Computed values

Calculations on scheelite-type YAsO4 (I41/a) with WC yield a calculated energy gap of 4.02 eV.
With PBEsol, we obtain for a neutral aluminum vacancy defect (site 6 of 10) in RhPtCo₃Al₁₀ (Pm) (30 atoms/cell) an average outward breathing displacement of the defect's nearest neighbours of -0.071 Å and a maximum change in position of a host atom of 0.354 Å.
With PBEsol, we obtain for a neutral silicon-on-magnesium antisite defect in MgSiN₂ (magnesium silicon nitride) (P3m1) (relative to the pure elements, supercell of 36 atoms) a formation energy of 1.48 eV.
Calculations on ordered Cd₀.₅Zn₀.₅Te (I4̄2d) with bond-order (force field) yield a volume of 30.5 A^3/atom.
With PBE0@PBE, we obtain for a sheet of PbSe (Cmcm) (3 layers) a calculated smallest direct gap of 2.061 eV. When bulk PbSe (rocksalt, Fm-3m) is measured, the smallest direct gap is 0.29 eV (300 K).
Calculations on Pb₂AlTaO₆ (Fm3̄m) with HSE06@PBE yield a calculated energy gap of 3.73 eV.
With LDA, we obtain for ordered PtGe₀.₅Si₀.₅ (Pmc2₁) a volume of 15.3 A^3/atom.
With PBEsol, we obtain for neutral interstitial copper in Zr₃Si₃N₈ (R3) (relative to the pure elements, supercell of 28 atoms) a formation energy of 3.10 eV.
With WC, we obtain for Ta₂F (Fmmm) a mean density of states in a window of roughly ±0.4 eV centred on EF of 0.650 states/eV per atom.
With PBE, we obtain for BiSi₂TaO₈ (100) (I4̄m2) (6.9-Å-thick slab) a CBM depth below vacuum of 3.90 eV.
Calculations on a neutral C vacancy (site 2 of 2) in 4H-SiC (P63mc) (72-atom cell) with r2SCAN+rVV10 yield a total magnetic moment per cell of 2 μ_B and a highest spin moment of any atom of 0.099 μ_B.
With PET-OMat-S (machine-learned potential), we obtain for W substituting for V in VFeN2 (P-4m2) (1 in 8) a substitution energy E_sub of 1.61 eV.
Calculations on Ni₂AuSn (Fm3̄m) with PBEsol yield an a-axis lattice constant of 6.109 Å.
Calculations on Ir₂NiSi₆ (I4/mmm) with PET-OMat-S (machine-learned potential) yield a volume of 14.8 A^3/atom.
Calculations on NaCrSe₂ (112̄0) (R3̄m) (3.8-Å-thick slab) with LDA yield a highest spin moment of any atom of 3.003 μ_B.
Calculations on a neutral oxygen vacancy defect (3-fold site) in alpha-magnesium sulfate (36 atoms/cell) with r2SCAN yield an average outward breathing displacement of the defect's nearest neighbours of -0.119 Å and a maximum change in position of a host atom of 0.195 Å.
With vdW-DF-cx, we obtain for Ta₂W (100) (Fmmm) (9.7-Å-thick slab) (remark: doubtful: it includes the strain energy of another functional's geometry) a surface energy of 3.61 J/m^2.
Calculations on Se₈Cl (P1) (middle dopant pair) with PBE (remark: doubtful) yield a binding energy Eb of the defect pair (negative for attraction) of -1.715 eV.
Calculations on Co₂PtNiAl₄ (P4/mmm) with PBEsol yield an elastic stiffness constant C33 of 230.2 GPa and an elastic stiffness constant C44 of 121.5 GPa.
With MACE-MPA-0 (machine-learned potential), we obtain for CoNiTiSnO6 (R3) a bulk modulus B0 of 175 GPa.
Calculations on 9R-zinc sulfide (112̄0) (R3m) (5.6-Å-thick slab) with HSE06+D3(BJ) yield a calculated energy gap of 3.89 eV. Measurements on bulk ZnS (phase not stated) find a band gap of 3.6 eV (bulk).
With PBEsol+D3, we obtain for a neutral arsenic-on-phosphorus antisite defect in ordered GaAs₀.₇₅P₀.₂₅ (P4̄3m) (relative to the pure elements, supercell of 32 atoms) (remark: doubtful: it includes the strain energy of another functional's geometry) a formation energy of 0.03 eV.
With LDA, we obtain for Bi2PCl2I (Pmn21) a bulk modulus B0 of 24 GPa.
With PBEsol, we obtain for hexagonal sodium antimonide a volume of 28.8 A^3/atom. In the lab, it shows a volume of 29.48 Å³/atom (diffraction).